Calculated properties

tetragonal NbW$_{2}$ [I4/mmm], neutral tungsten on the niobium site, simulation box of 27 atoms / GGA-PBE / density of states within about 0.4 eV of the Fermi energy 0.417 states/eV per atom
ZnTe [F-43m], Sb substituting for Te, 1 in 16 / GGA-PBEsol / a-axis lattice constant 6.050 angstrom / average of the 4 shortest interatomic distances from the doping site 2.558 angstrom / relative change in volume per atom -0.329 %
tellurantimony (Sb$_{2}$Te$_{3}$), neutral vacancy on the antimony sublattice, (0001)-oriented, in-plane biaxial strain of +2%, supercell size 35 atoms / PBE+D3(BJ) / mean outward NN displacement Δr around the defect 0.002 angstrom / greatest distance moved by any host atom 0.147 angstrom
orthorhombic TeO$_{2}$ [P2$_{1}$2$_{1}$2$_{1}$] / GGA-PBEsol / volume 15 Å^3/atom; vs expt.: volume = 15.23 Å³/atom (diffraction)
MgZn3O4 [I-42m], neutral Mg-on-Zn antisite (site 1 of 2), under +2.4% of biaxial strain in the (001) plane, 32-atom cell, from the pure elements / GGA-PBEsol / formation energy -2.4 eV
trigonal InAl$_{2}$P$_{3}$ [P3m1] / HSE06@PBE / computed direct band gap 2.542 eV
monoclinic BaBiO$_{3}$ [C2/m] / MS2 / volume 17 Å^3/atom; vs expt.: volume = 16.51 Å³/atom (diffraction)
Si3C, (11-20) film, about 8 Å thick / GGA-PBEsol / density of states within about 0.2 eV of the Fermi energy 0.293 states/eV per atom
monoclinic LaYNb$_{2}$O$_{8}$ [C2], substitutional phosphorus impurity at the oxygen site (site 2 of 4), dopant: P, 12.5% / mBJ / total magnetization of the cell 1 μB / maximum atom-resolved spin moment 0.341 μB
tetragonal Ga$_{2}$AlSb$_{3}$ [I$\bar{4}$m2], (100) slab, 4.4 Å thick film / HSE06@PBE / IP 5.3 eV
monoclinic ZrSn$_{2}$PtSe$_{8}$ [P2/m], 2D sheet, 1 ML / LAK / E$_{vac}$ − E$_{CBM}$ 5.3 eV
trigonal ordered W$_{0.5}$Mo$_{0.5}$N [P3m1] / GGA-PBEsol / a-axis lattice constant 2.904 angstrom / cell parameter along the c axis 6.315 angstrom / density 11.08 g cm⁻³ / average nearest-neighbor distance 1.978 angstrom / smallest interatomic separation 1.967 angstrom
trigonal ordered InSe$_{0.5}$S$_{0.5}$ [P3m1], 2D sheet, 2-layer-thick film / PBEsol+D3(BJ) / IP 5.8 eV
orthorhombic Co$_{2}$Si, (100) slab, 9.6 Å thick film / GGA-PBEsol / density of states within about 0.2 eV of the Fermi energy 1.061 states/eV per atom / spin polarization near the Fermi level -30.17 % / maximum atom-resolved spin moment 1.381 μB
orthorhombic NiCu$_{5}$ [Cmmm], (010) slab, 15.9 Å thick film / optB88-vdW / electron work function 4.7 eV
orthorhombic GeSc$_{2}$Se$_{2}$Te$_{2}$ [Imm2] / GGA-PBE / computed direct band gap 0.392 eV
beta-Si$_{3}$N$_{4}$, (0001) slab, 7.3 Å thick film / GGA-PBE (remark: doubtful: it includes the strain energy of another functional's geometry) / surface energy 2.7 J/m²; vs expt.: Si3N4 (phase not stated): mean surface energy = 1.8 J/m² (clean powder)
half-Heusler MgCuSn, neutral vacancy on the magnesium sublattice, vs. pure elements, 24 atoms/cell / GGA-PBEsol (remark: doubtful) / formation energy 1.9 eV
tetragonal TiVO$_{4}$ [P$\bar{4}$2$_{1}$m], (100) slab, 4.6 Å thick film / SevenNet-0 (machine-learned potential) / surface energy 0.6 J/m²
rhombohedral InAl$_{2}$GaO$_{6}$ [R3] / GGA-PBE (remark: doubtful) / hole effective mass (harmonic mean over directions) 1.744 m0
monoclinic NaAgLi$_{2}$H$_{8}$N$_{4}$ [C2] / PET-MAD-S 1.6 (machine-learned potential) / highest phonon frequency at q = 0 for the cell used in the calculation 3453 cm⁻¹
monoclinic Mg$_{2}$ZnCd$_{3}$O$_{6}$ [Cm] / LDA / electron effective mass m* 0.16 m0
cubic CdTe, (110) slab, 11.7 Å thick film / LDA / IP 5.5 eV; vs expt.: ionisation energy = 5.8 eV ((110) face)
trigonal TaMoN$_{2}$ [P$\bar{3}$m1], (10$\bar{1}$0) slab, 7.5 Å thick film / GGA-PBEsol / computed band gap 0.0 eV